Benchmark for C6H8O3 (P21/c)

### Volume
| source | value | notes |
|---|---|---|
| r2SCAN+rVV10 | 8.14 Å³/atom | calculated |
| measured | 8.67 Å³/atom | 100 K, diffraction |